Crystal, Space group, System, Functional, Remark, Result, experimental value
AlNiF6, R-3, on the lattice of CrNiF6, r²SCAN, -, nearest-neighbor distance averaged over all atoms 1.828 Å, -
CdSnS2, P4/mmm, constrained to the CdPbS2 lattice, optB88-vdW, -, DOS within ~0.2 eV of EF 0.179 states/eV per atom; Fermi-surface average of vF 6.406 10⁵ m/s, -
scandium oxysulphide, P-3m1, -, GGA-PBEsol, -, conduction-band effective mass 0.78 m0, -
wurtzite ZnSe, P63mc, +1.8% shear strain between [11-20] and [1-100], r²SCAN, -, nearest-neighbor distance averaged over all atoms 2.449 Å; minimum distance from Se to its nearest neighbors 2.449 Å; distance from Se to its farthest first-shell neighbor 2.457 Å, -
Al7P2As3Sb2, R3m, -, GGA-PBEsol, -, volume 23.8 Å3/atom, -
cubic BaF2, Fm-3m, +0.8% biaxial strain in the (110) plane, GW (G0W0@r²SCAN), -, calculated energy band gap 9.79 eV, unstrained BaF2 (Fm-3m): band gap 10.6 eV
lanthanum fluoride sulfide, R-3m, -, GGA-PBEsol, without LO-TO splitting, highest-frequency Γ mode without LO–TO splitting 371 cm⁻¹, -
Ta2CrRu, P4/mmm, -, r²SCAN, without LO-TO splitting, highest-frequency Γ mode without LO–TO splitting 302 cm⁻¹, -
ordered Sc0.5In0.5N, P-3m1, -, GGA-PBEsol, -, volume 11.9 Å3/atom, -
VW3, P4/mmm, -, GGA-PBEsol, -, stiffness matrix element C13 195.7 GPa; stiffness matrix element C33 506.4 GPa; stiffness matrix element C44 126.5 GPa; direction-averaged Drude plasma frequency 6.740 eV; ab-plane unscreened plasma frequency 6.672 eV; c-axis Drude plasma frequency 6.874 eV, -
wolframite indium orthotantalate, -, "(001) biaxial strain, ε = +1%", GGA-PBEsol, -, lowest zone-centre optic mode frequency (negative when imaginary) 103.5 cm⁻¹, -
ScCoPdIn, F-43m, -, HSE, -, magnetization M 0.34 μ_B/atom, -
SnGe2Se6, C2/m, -, r²SCAN+rVV10, doubtful: it relaxed to a cell whose proportions differ from the given one's by over 8%, ΔEf -0.24 eV atom⁻¹, -
ordered Cu2Al0.5Ga0.5S3, Cm, -, GGA-PBEsol, -, lowest zone-centre optic mode frequency (negative when imaginary) 70.26 cm⁻¹, -
manganese monoxide, Cmc21, "(001) biaxial strain, ε = -2%", GGA-PBEsol, doubtful: it relaxed to a cell whose proportions differ from the given one's by over 8%, magnetization M 0.00 μ_B/atom, -
MgCrF6, R-3, -, r²SCAN, -, ΔEf -3.17 eV atom⁻¹, -
TiMo2Ni9, Fmmm, -, BLYP, -, DOS within ~0.4 eV of EF 0.688 states/eV per atom, -
RbRhS2, R-3m, -, r²SCANh, -, calculated energy band gap 2.00 eV, -
Mo2Ag2Cu, I4mm, -, vdW-DF-cx, -, DOS within ~0.2 eV of EF 0.683 states/eV per atom, -
ordered CdS0.2Se0.8, R3m, -, HSE, doubtful: it includes the strain energy of another functional's geometry, ΔEf -0.77 eV atom⁻¹, -
LiO8, Cm, P = 6 GPa, HSE, -, lowest zone-centre optic mode frequency (negative when imaginary) 56.63 cm⁻¹, -
MgCu2SiSe4, Pmn21, "+2.25% shear, axes [010] and [100]", r²SCAN, without LO-TO splitting, highest-frequency Γ mode without LO–TO splitting 415 cm⁻¹, -
LiLuC2O6, R-3, +1.6% uniaxial strain along [0001], r²SCAN, -, total energy per atom referenced to zero strain 0.696 meV/atom; uniaxial stress σ (positive in tension) 1.337 GPa, -
NbCd3, Pm-3m, -, GGA-PBEsol, -, volume 18.9 Å3/atom, volume 18.72 Å³/atom (diffraction)
CaMg2P2O8, R-3, -, B3LYP, -, calculated minimum direct energy gap 7.800 eV, -
Ti2Pt2PbSi, P-4m2, -, r²SCAN, -, theoretical density 10.64 g/cm³; nearest-neighbor distance averaged over all atoms 2.605 Å; cell length a 4.281 Å; unit-cell edge length c 6.139 Å; average Pb-site bond length (4 nearest neighbors) 2.733 Å, -
ordered Ba0.5Ca0.5As, P-6m2, -, LC-ωPBE, -, calculated minimum direct energy gap 5.507 eV, -
MgCdCu2, Fm-3m, -, GGA-PBEsol, -, Poisson's ratio (Voigt–Reuss–Hill average) 0.339, -
iron monoboride, Cmcm, "+2.25% shear, axes [100] and [001]", r²SCAN, -, calculated energy band gap 0.00 eV, "unstrained FeB (Pnma): band gap 0 eV (a metal, no gap)"
TiNbGe, Ima2, -, optB86b-vdW, -, DOS within ~0.2 eV of EF 0.662 states/eV per atom, -
full-Heusler Co2MnGa, -, "(111) biaxial strain, ε = +1%", vdW-DF-cx, -, magnetization M 1.02 μ_B/atom, "unstrained Co2MnGa (L21, Fm-3m): saturation moment per atom 1.01 μB (spontaneous magnetisation at 4.2 or 5 K)"
SrCa4CdSe6, C2/m, "-3.6% equibiaxial strain in (010), other strain components zero", r²SCAN0, -, calculated energy band gap 3.92 eV, -